First-principles data

Formula  Space group  Case  Functional  Remark  Result  measured
CsKAuP  Ama2  on the lattice of RbKAuP  GGA-PBEsol  doubtful  average high-frequency dielectric constant 7.633; polarization-averaged long-wavelength refractive index 2.763  -
O9PbSr3Ti2  P-3m1  -  PBEsol+U  -  average high-frequency dielectric constant 5.512; polarization-averaged long-wavelength refractive index 2.348; extraordinary minus ordinary refractive index -0.006  -
A-type lanthanum oxide  -  uniaxially strained by -1.5% along [11-20]  r²SCAN+D3(BJ)-ATM  -  average high-frequency dielectric constant 4.444; polarization-averaged long-wavelength refractive index 2.108  unstrained La2O3 (P-3m1): electronic permittivity 4 (from refractive index squared), refractive index 1.89 (at 2000 nm)
Cl4InK  I4_1/a  -  r²SCAN  -  average high-frequency dielectric constant 2.618; polarization-averaged long-wavelength refractive index 1.618; extraordinary minus ordinary refractive index -0.006  -
Ba3P2Se8  R-3m  -  r²SCAN+D3(BJ)-ATM  doubtful  average high-frequency dielectric constant 6.402; polarization-averaged long-wavelength refractive index 2.530  -
AlAs4Ga2In  P-42m  -  r²SCAN+D4  doubtful  average high-frequency dielectric constant 10.89; polarization-averaged long-wavelength refractive index 3.300  -
Al4GaN3P2  C2  -  r²SCAN+D3(BJ)  -  average high-frequency dielectric constant 6.597; polarization-averaged long-wavelength refractive index 2.568  -
α-Si3N4  P31c  +4.5% biaxial strain in the (11-20) plane  r²SCAN+D3(BJ)  -  average high-frequency dielectric constant 4.142; polarization-averaged long-wavelength refractive index 2.035  unstrained Si3N4 (amorphous): electronic permittivity 3.8; unstrained Si3N4 (α, P31c): refractive index 2.1 (single crystal)
cubic perovskite potassium tantalate  -  -  BLYP  -  average high-frequency dielectric constant 5.382; polarization-averaged long-wavelength refractive index 2.320; extraordinary minus ordinary refractive index 0.000  electronic permittivity 4.3 (single crystal, infrared reflectivity), refractive index 2.24 (cubic perovskite, single crystal, paraelectric phase)
Cl6HgNa2Pb  R3  uniaxially strained by -1.5% along [1-100]  SOGGA  -  average high-frequency dielectric constant 3.872; polarization-averaged long-wavelength refractive index 1.968  -
Cl4La4SSe3  Pm  -1.2% isotropic strain within the (001) plane  GGA-PBEsol  doubtful  average high-frequency dielectric constant 7.156; polarization-averaged long-wavelength refractive index 2.675  -
F6SrZn2  P-31m  uniaxially strained by +1% along [1-100]  r²SCAN+D3(BJ)-ATM  -  average high-frequency dielectric constant 2.183; polarization-averaged long-wavelength refractive index 1.477  -